First-principles data

## cadmium beryllium selenide CdBe$_5$Se$_6$ (P2$_1$), (10$\bar{1}$) face
r²SCAN results
surface energy: 0.4 J/m2

## CsHgSbTe$_3$ (P2$_1$/c)
r²SCAN results
density: 5.87 g/cm³
energy above competing phases: -25 meV/atom
cohesive energy: 2.28 eV/atom

## Tl2LaSbS4 (C2)
r2SCAN+rVV10 results
volume: 28 Å³/atom

## tin antimonide SnSb$_2$ (P4/nmm)
r2SCAN+rVV10 results
volume: 29 Å³/atom

## calcium aluminum antimonide Ca$_3$Al$_2$Sb$_4$ (C2/c)
r²SCAN results
formation energy: -0.8 eV/atom

## niobium vanadium oxide NbV$_3$O$_{10}$ (I4/mmm), (110) face
r2SCAN+rVV10 results
surface energy: 0.6 J/m2

## potassium copper thorium sulfide KCuThS$_3$ (Cmcm)
r2SCAN+rVV10 results
magnetic moment: 0.0 μB/atom

## ThSi2-type BaGe2 (I41/amd), spin-orbit: if heavy
r²SCAN results
logarithmic mean energy of the phonons that couple in r2SCAN, with any correction for spin-orbit coupling: 10.3 meV
London penetration depth without defects in r2SCAN, with any correction for spin-orbit coupling: 98 nm
coherence length without defects: 66 nm
spread of the superconducting gap over the Fermi surface in r2SCAN, with any correction for spin-orbit coupling: 31 %
product of λ and the phonons' mean square energy in r2SCAN, with any correction for spin-orbit coupling: 126 meV²

## LiTb2Ir2 (Immm)
r2SCAN+rVV10, from the Fermi surface results
mean plasma frequency: 4.24 eV

## lead cadmium oxide PbCd$_6$O$_8$ (Fm$\bar{3}$m)
HSE06 results
volume: 14 Å³/atom

## bismuth tin sulfide Bi$_2$Sn$_2$S$_5$ (P$\bar{3}$m1)
r2SCAN+rVV10 results
shear modulus: 24 GPa
Young's modulus: 61 GPa

## bismuth tungsten oxide Bi$_2$WO$_6$ (P2/c)
HSE06 results
calculated least direct gap: 3.90 eV
calculated band gap with spin-orbit coupling: 3.52 eV
density: 8.88 g/cm³
energy above competing phases: 53 meV/atom
expt.: Bi2WO6 (Pca21): density 9.5 g/cm³

## ZrTeS (C2/m)
r2SCAN+rVV10 results
density: 5.06 g/cm³
energy above competing phases: 3 meV/atom
cohesive energy: 5.25 eV/atom
states at Fermi level: 0.04 per eV per atom

## NaAl$_4$W$_3$Re$_4$O$_{27}$ (Pc)
r2SCAN, for the best-conducting or the mean polarisation results
energy of the lowest plasmon for the best-conducting or the mean polarisation: 1.94 eV

## PdPo (P63/mmc)
r²SCAN results
mean linear thermal expansion at 300 K in the full quasi-harmonic approximation by r2SCAN: 15.7 10⁻⁶/K
share of the positive part of the expansion at 300 K that modes with a negative Grüneisen parameter cancel, by r2SCAN: 0.00 %

## Nb2CN (P63/mmc), (10-10) surface
r²SCAN results
surface energy: 2.0 J/m2

## Mg2Os4Si5 (Ibam), (121) surface
r²SCAN results
remark: perhaps lowered by a distortion
surface energy: 1.0 J/m2

## barium titanium niobium oxide Ba$_2$TiNbO$_6$ (Fm$\bar{3}$m)
r2SCAN+rVV10 results
density: 6.45 g/cm³
energy above competing phases: -3 meV/atom
cohesive energy: 6.68 eV/atom
states at Fermi level: 0.23 per eV per atom

## intermetallic BaAg$_4$Zn (P$\bar{6}$m2), spin-orbit: if heavy
r²SCAN results
phonon-limited resistivity at 300 K along the best direction in r2SCAN, with any correction for spin-orbit coupling: 8.28 μΩ cm
ratio of the highest to the lowest resistivity by direction in r2SCAN, with any correction for spin-orbit coupling: 2.96
phonon-limited resistivity at 77 K by Ziman's formula in r2SCAN, with any correction for spin-orbit coupling: 3.26 μΩ cm
rise of the phonon-limited resistivity with temperature at 300 K in r2SCAN, with any correction for spin-orbit coupling: 0.341 % per K
Drude lifetime of the electrons at 300 K in r2SCAN, with any correction for spin-orbit coupling: 10.6 fs
plasma energy in r2SCAN, with any correction for spin-orbit coupling: 5.59 eV

## TiCo4In11 (P2/m)
r²SCAN results
density: 7.98 g/cm³
energy above competing phases: 72 meV/atom
cohesive energy: 3.12 eV/atom
states at Fermi level: 0.28 per eV per atom

## cubic NiSe$_2$
r²SCAN results
bulk modulus: 77 GPa

## PbHfS3 (Cmcm), (001) surface
r2SCAN+rVV10 results
surface energy: 0.6 J/m2

## ε-VO(PO4) (Cc)
r²SCAN results
shear modulus: 42 GPa
Young's modulus: 102 GPa

## SiPO$_3$N (P1)
r²SCAN results
formation energy: -2.1 eV/atom

## Si$_4$BC$_4$P (R3m), (11$\bar{2}$0) face
r²SCAN results
surface energy: 3.0 J/m2

## Ba$_3$Sn$_3$Si$_2$O$_{13}$ (P$\bar{6}$2m)
HSE06 results
calculated band gap: 4.0 eV

## Ti$_4$Si$_2$N$_7$ (P$\bar{3}$m1)
r²SCAN results
shear modulus: 101 GPa
Young's modulus: 240 GPa

## Bi2Ga4O9 (Pbam)
r²SCAN results
density: 7.14 g/cm³
energy above competing phases: -21 meV/atom
cohesive energy: 4.61 eV/atom

## Ru$_4$Pd$_2$Ag$_7$Zn$_2$Ge$_2$Si (P4/mmm)
PBEsol results
volume: 15 Å³/atom

## terbium gallium oxide Tb$_4$Ga$_2$O$_9$ (P2$_1$/c)
r²SCAN results
density: 7.19 g/cm³
energy above competing phases: 43 meV/atom

## ordered Sr$_{0.25}$Ca$_{0.75}$O (Pm$\bar{3}$m)
r²SCAN results
volume: 15 Å³/atom

## 2H-BaNiO3
r²SCAN results
volume: 13 Å³/atom
expt.: volume 13.20 Å³/atom (diffraction)